## Pb4Se3Te in C2/m, (100)-plane biaxial strain: +1.5%
DFT-PBEsol results
volume per atom: 30 A^3/atom

## SrHfC3N6 in R3
PET-OMAD-S (machine-learned potential) results
bulk modulus B: 36 GPa

## V2PtNiSi2 in R3m
DFT-PBE results
net magnetization: 0.3 μB/atom

## t-tellurium
MACE-MPA-0+D3(BJ) (machine-learned potential) results
remark: doubtful: it relaxed to a cell whose proportions differ from the given one's by over 8%
volume per atom: 31 A^3/atom
measured: volume = 33.99 Å³/atom (diffraction)